Computed values

* Li3In2 [R-3m, rhombohedral]: r²SCAN volume 19.0 Å³/atom; vs measured: volume = 19.18 Å³/atom (diffraction)
* zinc-blende cadmium(II) selenide [F-43m, cubic]: MS2 volume 28.5 Å³/atom; vs measured: CdSe (P63mc): volume = 28.05 Å³/atom (diffraction)
* B1 lithium chloride: PET-OMat-S (machine-learned potential) volume 17.0 Å³/atom; vs measured: volume = 17.00 Å³/atom (diffraction)
* dimagnesium silicide [Fm-3m, cubic], -1.5% uniaxial strain along [001]: PW91 volume 21.2 Å³/atom; vs measured: unstrained Mg2Si (Fm-3m): volume = 21.34 Å³/atom (diffraction)
* hcp Tc [P63/mmc]: PW91 volume 14.6 Å³/atom; vs measured: volume = 14.30 Å³/atom (diffraction)
* ordered InSb0.25P0.75 [P-43m, cubic]: GGA-PBEsol volume 27.6 Å³/atom
* w-aluminium nitride, -1% biaxial strain in the (0001) plane: PBE+D3(BJ) volume 10.3 Å³/atom; vs measured: unstrained AlN (P63mc): volume = 10.43 Å³/atom (diffraction)
* rock-salt tin monoarsenide: GGA-PBEsol volume 23.3 Å³/atom
* rock-salt scandium monoantimonide: PBE+SOC volume 25.7 Å³/atom; vs measured: volume = 25.14 Å³/atom (diffraction)
* rock-salt tantalum(IV) carbide [Fm-3m, cubic], +1.6% biaxial strain in the (001) plane: DFT-LDA volume 11.1 Å³/atom; vs measured: unstrained TaC (Fm-3m): volume = 11.04 Å³/atom (diffraction)
* rutile GeO2 [P42/mnm], +3% biaxial strain in the (001) plane: rigid-ion Morse (force field) volume 9.8 Å³/atom; vs measured: unstrained GeO2 (P42/mnm): volume = 9.26 Å³/atom (diffraction)
* LiTaF6 [R-3]: PET-OMAD-S (machine-learned potential) volume 15.2 Å³/atom
* half-Heusler LiZnAs [F-43m], at 4 GPa: PET-MAD-S 1.6+D3(BJ) (machine-learned potential) volume 15.7 Å³/atom
* LaGeSi [P63/mmc]: GGA-PBEsol volume 22.1 Å³/atom
* cubic gallium(III) antimonide: r²SCAN volume 28.9 Å³/atom
* macedonite (lead(II) titanate): PBE+U volume 12.9 Å³/atom; vs measured: volume = 12.67 Å³/atom (158 K, diffraction)
* B4C3 [R-3m, rhombohedral]: PET-OMat-S+D3(BJ) (machine-learned potential) volume 6.2 Å³/atom
* tetragonal rutile tin(IV) oxide: DFT-LDA volume 11.9 Å³/atom; vs measured: volume = 11.92 Å³/atom (diffraction)
* L21 ZrCu2Al: EAM (force field) volume 15.2 Å³/atom
* boron nitride [F-43m, cubic], -1% biaxial strain in the (110) plane: PET-MAD-S 1.6 (machine-learned potential) volume 5.8 Å³/atom; vs measured: unstrained BN (F-43m): volume = 5.91 Å³/atom (diffraction)
* nickel(I) iodide [Fm-3m, cubic]: GGA-PBE volume 20.5 Å³/atom
* magnesium aluminium oxide spinel [Fd-3m, cubic], -2% uniaxial strain along [001]: PET-OMAD-S (machine-learned potential) volume 9.5 Å³/atom; vs measured: unstrained MgAl2O4 (Fd-3m): volume = 9.45 Å³/atom (diffraction)
* Ca3SbCl3 [Pm-3m, cubic]: SCAN volume 29.9 Å³/atom
* IrRhAl2 [P4/mmm, tetragonal]: GGA-PBE volume 13.6 Å³/atom